DFT results

formula & space group & system & functional & result & expt. \\
\hline
Heusler Fe$_2$MnSi & - & - & MS2 & site-resolved spin magnetic moment of Fe 1.04 μB; site-resolved spin magnetic moment of Mn 2.14 μB & ordered moment 2.3 μB (L2_1 full Heusler, for Mn, neutron diffraction) \\
Hf2SnC MAX phase & P63/mmc & - & BEEF-vdW & bulk modulus B$_0$ 139 GPa & bulk modulus 169 GPa (211 MAX phase, hexagonal, powder, 300 K, high-pressure energy-dispersive XRD in DAC) \\
cesium bismuth selenide CsBi$_3$Se$_5$ & Pnma, no. 62 & on the r2SCAN+rVV10 structure & DD-RSH-CAM with r²SCAN's spin-orbit coupling & calculated band gap E$_g$ 0.99 eV & - \\
K$_3$Nb$_2$AsSe$_{11}$ & Cc, no. 9 & - & LAK & lattice constant a 15.218 Å; lattice parameter b 13.249 Å; unit cell dimension c 10.230 Å; lattice parameter β 100.97 ° & - \\
cerium(III) phosphate & P2$_1$/c, no. 14 & - & rVV10 & lattice constant a 6.545 Å; lattice parameter b 7.087 Å; unit cell dimension c 8.290 Å; lattice parameter β 126.47 ° & b = 7.016 Å (diffraction, on the paper's own axes) \\
rock-salt ytterbium telluride & - & - & HSEsol & bulk modulus B$_0$ 42 GPa & bulk modulus 46 GPa \\
covellite copper monosulfide & - & - & vdW-DF3-opt2 & net magnetic moment μ 0.00 μB per atom & - \\
L10 NbIr & - & - & SCAN & C$_{33}$ 508 GPa; C$_{44}$ 138 GPa; C$_{66}$ 54.5 GPa & - \\
BaSn5 & P6/mmm & - & HSE06 & E$_f$ -0.28 eV atom⁻¹ & - \\
lanthanum ruthenium phosphide LaRu$_4$P$_{12}$ & Im$\bar{3}$, no. 204 & - & r²SCAN+rVV10 & net magnetic moment μ 0.00 μB per atom & - \\
witherite (barium carbonate) & - & - & r2SCAN & V/N 15.3 Å3/atom & volume 15.22 Å³/atom (diffraction) \\
defect chalcopyrite cadmium indium telluride & I$\bar{4}$, no. 82 & - & PBE & V/N 37.2 Å3/atom & volume 34.10 Å³/atom (diffraction) \\
Heusler Ru$_2$MnGa & - & - & r2SCAN & E$_f$ -0.33 eV atom⁻¹ & - \\
chalcopyrite AgAlSe2 & I-42d & on the r2SCAN structure & CAM-B3LYP & calculated band gap E$_g$ 4.94 eV & band gap 2.55 eV (chalcopyrite) \\
inverse spinel magnesium indium sulfide & Imma, no. 74 & - & r²SCAN0 & E$_f$ -1.11 eV atom⁻¹ & - \\
NaCl-type terbium nitride & - & - & revPBE & shear modulus (isotropic average) 116 GPa; E (polycrystalline average) 278 GPa; aggregate Poisson's ratio 0.195; C$_{11}$ 306 GPa; C$_{12}$ 74.9 GPa; C$_{13}$ 74.9 GPa & - \\
Nb$_2$CAs MAX phase & - & - & SCAN & E$_f$ -0.72 eV atom⁻¹ & - \\
jamesonite Pb$_4$FeSb$_6$S$_{14}$ & - & - & rev-vdW-DF2 & calculated band gap E$_g$ 0.31 eV & - \\
Zn$_3$P$_2$S$_8$ & P$\bar{4}$n2, no. 118 & on the r2SCAN structure & HSE06 with spin-orbit coupling & calculated band gap E$_g$ 3.46 eV & band gap 3.12 eV (optical) \\
V6O13 & C2/m & - & SCAN & V/N 11.3 Å3/atom & volume 11.49 Å³/atom (diffraction) \\
CuHg(SeO$_3$)$_2$ & P2$_1$/c, no. 14 & - & MS2 & E$_f$ -0.71 eV atom⁻¹ & - \\
monoclinic HfO2 & P21/c & - & r²SCAN, corrected for spin-orbit coupling & E$_f$ -3.80 eV atom⁻¹ & formation enthalpy -1144.7 kJ/mol (monoclinic, 298 K) \\
terbium iron garnet & Ia$\bar{3}$d, no. 230 & - & r²SCAN0 & shear modulus (isotropic average) 85.0 GPa; E (polycrystalline average) 220 GPa; aggregate Poisson's ratio 0.295; C$_{11}$ 296 GPa; C$_{12}$ 121 GPa; C$_{13}$ 121 GPa & - \\
Pb$_3$(B$_3$O$_7$)(NO$_3$) & Pnma, no. 62 & on the r2SCAN structure & G0W0@HSE06 & calculated direct gap E$_g$^dir 6.06 eV & - \\